Simulation summary

Calculations on DyPo (space group Fm$\bar{3}$m) with r2SCAN+rVV10 yield a volume of 31 Å³ per atom. In the lab, it shows a volume of 29.99 Å³/atom (diffraction). Calculations on Mo$_{5}$B$_{2}$As (space group I4/mcm) with r²SCAN yield a unscreened plasma energy of free electrons of 4.76 eV, a plasmonic quality −ε1/ε2 at 633 nm of 0.64, a sunlight absorbed by an opaque piece of 31 %, a daylight through a 10 nm film of 25 %, a width of hyperbolic range of 0.00 eV and a mean interband ε2 from 800 to 2500 nm of 68. With r2SCAN+rVV10, we obtain for Rb$_{4}$La$_{3}$ScSe$_{8}$ (space group R$\bar{3}$m) an electron density of states mass of 0.74 m_e, an effective density of conduction states at 300 K of 1.6e+19 per cm³, a distance to the next conduction band of 0.11 eV, a hole mass of 0.97 m_e, a hole density of states mass of 1.8 m_e and an effective density of valence states at 300 K of 6.2e+19 per cm³. With r2SCAN+rVV10, we obtain for Na2DyTmSe4 (space group P2/m) an energy of formation of -2.0 eV per atom. Calculations on CaPbSn$_{2}$Cl$_{8}$ (space group P$\bar{1}$) with r2SCAN+rVV10 yield a nearest neighbours (Sn–Cl) of 2.62 Å, a nearest neighbours (Ca–Cl) of 2.74 Å and a nearest neighbours (Pb–Cl) of 2.86 Å. With r²SCAN, we obtain for CoNiGa2 (space group P4/mmm) an interband ε2 (0.5 eV) of 8.8, an interband ε2 (0.75 eV) of 7.6, an interband ε2 (1 eV) of 8.4, an interband ε2 (1.25 eV) of 8.6, an interband ε2 (1.5 eV) of 11 and an interband ε2 (2 eV) of 13. With r²SCAN, we obtain for BaAuScS$_{3}$ (space group P2$_{1}$/m) a volume of 23 Å³ per atom. With r2SCAN+rVV10, we obtain for C17H12N2O3 (space group Cc) a distance to the next valence band of 0.00 eV. With r²SCAN, we obtain for B2 NdMg a unscreened plasma energy of free electrons of 3.43 eV, a lowest plasmon of 11.04 eV, a plasmonic quality −ε1/ε2 at 633 nm of 0.23, a sunlight absorbed by an opaque piece of 41 %, a daylight through a 10 nm film of 24 % and a mean interband ε2 from 800 to 2500 nm of 29. Calculations on BaPt2BiAs (space group P21/m) with r²SCAN yield an interband ε2 (3 eV) of 9.0 and an interband ε2 (5 eV) of 7.8. Calculations on Pd$_{3}$BiSe (space group Imma) with r²SCAN yield an absorption of a small sphere in water (400 to 700 nm) of 21 μm²/μm³ and an absorption of a small sphere in water (700 to 1350 nm) of 5.1 μm²/μm³. With r²SCAN, we obtain for Pt$_{3}$Si$_{2}$ (space group Cmcm) an elastic constant (C44) of 80.3 GPa, an elastic constant (C55) of 76.7 GPa and an elastic constant (C66) of 64.4 GPa.